Cl6Cs2Sn in Fm-3m by HSEsol -> computed smallest direct gap 3.791 eV [expt.: band gap 3.9 eV (vacancy-ordered double perovskite)]
CdPbTe2(11-20) surface in R-3m, film thickness 4.5 Å by GGA-PBE -> computed smallest direct gap 1.468 eV
beta-GaSe, 2D sheet, 4L by HSE -> computed smallest direct gap 1.998 eV [expt.: bulk GaSe (P63/mmc): smallest direct gap 1.97 eV (powder, diffuse reflectance)]
Al2Ga2InSb5(11-20) surface in R3m, film thickness 6.7 Å by GGA-PBE -> computed smallest direct gap 0.388 eV